- GeC2N4 (Pn-3m, no. 224): DFT-LDA theoretical direct band gap 4.428 eV
- ScKPo2 (P6_3/mmc, no. 194): GGA-PBEsol θD from the mean sound velocity 167.4 K
- Cu3Mg2S4Te (R3m, no. 160): r²SCAN+SOC theoretical energy gap 0.00 eV
- M'-type TaGdO4, under biaxial strain of -2% in the (001) plane: GGA-PBEsol volume 12.1 Å^3/atom; vs experiment: unstrained TaGdO4 (P2/c): volume = 12.61 Å³/atom (diffraction)
- Ni2Ta (Cmmm, no. 65): HSE electronic DOS in a window of about ±0.2 eV centered on the Fermi energy 0.710 states/eV per atom
- mohite (SnCu2S3), uniaxially strained by +0.5% along [001]: MACE-MPA-0+D3(BJ) (machine-learned potential) frequency of the lowest Γ-point optical mode (negative values denote imaginary frequencies) 54.48 cm^-1
- SrGaAlTe4 (P4/nbm): r²SCAN+D3(BJ)-ATM (remark: doubtful) static dielectric constant ε0 11.1
- AuLi2H5 (I4mm, no. 107): r²SCAN average electron effective mass 0.38 m_e
- In2GaAlAs3P (Cm), +2% biaxial strain in the (001) plane, other dimensions held: DD-RSH-CAM theoretical direct band gap 1.054 eV
- PbSbO2I (P2_1/m, no. 11): mBEEF ΔHf -1.24 eV per atom
- ordered Cd0.5Hg0.25Zn0.25Se (Cm, no. 8): Stillinger-Weber (force field) B0 56 GPa
- MgCdHgTe3 (P-4m2): PET-OMAD-S (machine-learned potential) Voigt–Reuss–Hill shear modulus 10.25 GPa, VRH-averaged elastic modulus E 28.20 GPa, elastic modulus C11 55.60 GPa, elastic modulus C12 24.12 GPa, elastic modulus C13 33.80 GPa, elastic modulus C33 44.57 GPa
- CaMoO4 (P21/c): HSE (remark: without LO-TO splitting) highest optical phonon frequency at Γ 1001 cm^-1; vs experiment: CaMoO4 (I41/a): highest zone-centre phonon = 877 cm⁻¹ (Raman spectroscopy)
- Mg3HgO4 (P3m1): PBEsol+U (remark: doubtful: the gap is so narrow that the bands may be inverted) average electron effective mass 0.19 m_e
- Au3Cr (Pm-3m, no. 221): GGA-PBEsol volume 16.5 Å^3/atom
- thenardite-type Cd2SiO4: HSE06+BSE index of refraction n at a wavelength of 589 nm accounting for electron-hole attraction 2.006
- Zr2TaNbGe2 (Immm), -1.5% biaxial strain in the (001) plane: HISS theoretical energy gap 0.00 eV
- YAu2Al (Fm-3m): SCAN volume 19.2 Å^3/atom
- ordered Rb0.25K0.5Na0.25Br (P2/m, no. 10): r²SCAN (remark: without LO-TO splitting) highest optical phonon frequency at Γ 148 cm^-1
- GaCaH5 (P2_1, no. 4), +3% (001) biaxial strain, out-of-plane dimension fixed: BLYP+D3(BJ) strain energy 5.354 meV atom⁻¹, average in-plane stress (tensile positive) 2.671 GPa
- PbCaNa2Cl6 (R3, no. 146): r²SCAN (remark: doubtful) directional harmonic mean hole mass ⟨1/mh*⟩⁻¹ 7.213 m_e
- SnHf3Se8 (P-3m1, no. 164): rVV10 ΔHf -1.00 eV per atom
- Al3Cu2 (I4/mmm, no. 139): HSE volume 14.2 Å^3/atom
- beta-AgMgSb, +2.25% (100) biaxial strain, out-of-plane dimension fixed: GGA-PBEsol (remark: without LO-TO splitting) highest optical phonon frequency at Γ 187 cm^-1